Simulation summary

At the LAK level, MgZnO2 (P-4m2) shows a theoretical largest eigenvalue gap in the neighborhood of the Fermi level of 2.602 eV and a theoretical E_LUMO − E_HOMO of 2.602 eV. In the lab, Mg0.5Zn0.5O (alloy) shows a band gap of 4.5 eV (film).
At the HSE06 hybrid DFT level, the (010) facet of příbramite (copper antimony diselenide) (Pnma) (10.1 Å thick layer) shows an ionisation energy of 5.6 eV. Experiment gives CuSbSe2 (Pnma) an ionisation energy of 4.88 eV (hydrazine solution-processed film).
At the DFT-LDA level, the (100) facet of CaMnZn2 (P4/nmm) (8.1 Å thick layer) shows a N(E) within ~0.2 eV of EF of 0.836 states/eV per atom and a largest local magnetic moment (spin contribution) of 0.001 Bohr magnetons.
At the WC level, the (100) surface of GeAs (I4mm) (9.3 Å film) shows a theoretical Eg of 0.0 eV. In experiments on bulk GeAs (monoclinic layered, C2/m), the band gap is 0.8 eV (single crystal, 77 K, scanning tunnelling spectroscopy).